Calculated properties

We ran PBEsol on FrKBr₂ (R3̄m) and found that its calculated direct band gap is 3.935 eV. When Sr₃CaS₄ (Pm3̄m) is calculated with HSE06, the calculated direct band gap is 3.412 eV. When InS (Pnnm) (-2.4% equibiaxial strain in (100)) is calculated with GLLB-SC (remark: doubtful: the result may owe much to the strain of another method's geometry), the calculated direct band gap is 3.078 eV. As measured, unstrained InS (orthorhombic, Pnnm) has a smallest direct gap of 2.58 eV (single crystal, 10 K, optical absorption). We ran PBEsol+SOC on Li₂BeSnSe₄ (I4̄) and found that its calculated direct band gap is 1.724 eV. When monoclinic ZrO₂ (under 10 GPa) is calculated with TM, the calculated direct band gap is 4.255 eV. Experiment gives ZrO2 (monoclinic, P21/c) at ambient pressure a smallest direct gap of 5.3 eV (electron energy loss spectroscopy). We ran DD-RSH-CAM on zinc blende BeSe (+1.6% equibiaxial strain in (110)) and found that its calculated direct band gap is 5.471 eV. Measurements on unstrained BeSe (zincblende, F-43m) find a smallest direct gap of 5.5 eV (direct gap at zone centre). When Mg2Zn2S3Se (P3m1) is calculated with HSE12, the calculated direct band gap is 3.616 eV. When KNa₂VO₄ (I4̄2m) is calculated with r2SCAN, the calculated direct band gap is 4.315 eV. We ran HSE06 on AlBiO₃ (C2/m) ((001) in-plane biaxial strain of +2%, no out-of-plane cell relaxation) and found that its calculated direct band gap is 4.442 eV, its strain energy Es is 7.371 meV atom⁻¹ and its average in-plane normal stress (+ tensile, − compressive) is 4.617 GPa. We ran DSH+SOC on Ba₂Lu₂O₅ (P4/mmm) (under 12 GPa) and found that its calculated direct band gap is 4.804 eV. When Cs₂H₂FI₃ (Fmm2) is calculated with HSE06, the calculated direct band gap is 4.376 eV. We ran DD-RSH-CAM+SOC on Li₂PbI₄ (C2/m) and found that its calculated direct band gap is 3.684 eV. We ran HLE16 on Al₃AsSb₂ (I4̄m2) (-3.6% equibiaxial strain in (001)) and found that its calculated direct band gap is 1.378 eV. When Cd₃Hg₂S₄Te (Imm2) (-1.5% equibiaxial strain in (100)) is calculated with HSE06, the calculated direct band gap is 0.791 eV. We ran HSE06 on SbInF6 (R-3) (remark: doubtful: it relaxed to a cell whose proportions differ from the given one's by over 8%) and found that its calculated direct band gap is 4.816 eV and its hole eff. mass (directional harmonic avg.) is 1.015 m0. We ran PBEsol on K₂TeS₃ (Cc) and found that its calculated direct band gap is 2.394 eV. When RbKAuP (Ama2) is calculated with r2SCAN, the calculated direct band gap is 1.172 eV. When PbB₂SnO₆ (R3̄) is calculated with r2SCAN0+SOC, the calculated direct band gap is 6.372 eV. When BaMg₅P₄ (P3̄m1) (ε_[11̄00] = +0.75%, uniaxial) is calculated with HSE06, the calculated direct band gap is 2.215 eV. We ran HSE06 on AuGaS₂ (R3̄m) (at the lattice parameters of AuAlS₂) and found that its calculated direct band gap is 2.426 eV. We ran PBEsol+D3 on NaLi₃Se₂ (P4̄m2) and found that its calculated direct band gap is 3.018 eV. When Pb₅CdSe₃Te₃ (P3m1) is calculated with HSE06, the calculated direct band gap is 1.098 eV. We ran DD-RSH-CAM on ScCu₂AlO₄ (P3̄m1) and found that its calculated direct band gap is 4.823 eV. We ran B3LYP on Sc2InN3 (I4/mmm) (+2.25% biaxial strain in the (001) plane) and found that its calculated direct band gap is 2.122 eV. When NiAs-type MgTe is calculated with HSE06, the calculated direct band gap is 2.705 eV. Experiment gives MgTe (zincblende, F-43m) a band gap of 3.4 eV (direct, low temperature). We ran HSE06 on Tc₂As₃P₅ (P1) and found that its calculated direct band gap is 1.017 eV and its hole eff. mass (directional harmonic avg.) is 0.553 m0. We ran HSE06 on CsPbCl₃ (I4/mcm) (at the lattice parameters of CsPbBr₃) and found that its calculated direct band gap is 3.309 eV. When Heusler TiFe₂Sn (Fm3̄m) (strained +5.4% in shear between [001] and [110]) is calculated with HISS, the calculated direct band gap is 2.017 eV, the strain energy Es is 20.30 meV atom⁻¹ and the tangential stress is 9.307 GPa. We ran r2SCAN on In₂GaAlN₄ (P4̄2m) (-1% equibiaxial strain in (001)) and found that its calculated direct band gap is 1.182 eV. We ran HSE06 on Sr2SeTe (P4/mmm) and found that its calculated direct band gap is 2.702 eV. We ran HSE06 on Li₂AlBSe₄ (I4̄) and found that its calculated direct band gap is 3.471 eV. We ran HSE06 on SrPbCd2O2S2 (P3m1) and found that its calculated direct band gap is 2.915 eV.